Simulation summary

Calculations on C2ClNO (space group P-1, No. 2) with MGGAC (remark: doubtful) yield an electron effective mass of 4.54 m_e. With r²SCAN, we obtain for KCuZnO2 (space group C2/m) an average of the 4 shortest interatomic distances from the Cu site of 2.147 Å. Experiment gives MgO2Zn (alloy, P63mc) a band gap of 4.5 eV (film). With PBE0@PBE, we obtain for MgO2Zn (space group R-3m, No. 166) a calculated direct band gap of 5.597 eV. Calculations on C9Fe3O9Te2 (space group P-1, No. 2) (at 1.5 GPa) with HSE (remark: doubtful) yield a harmonic average of the effective mass of holes over crystal directions of 5.032 m_e.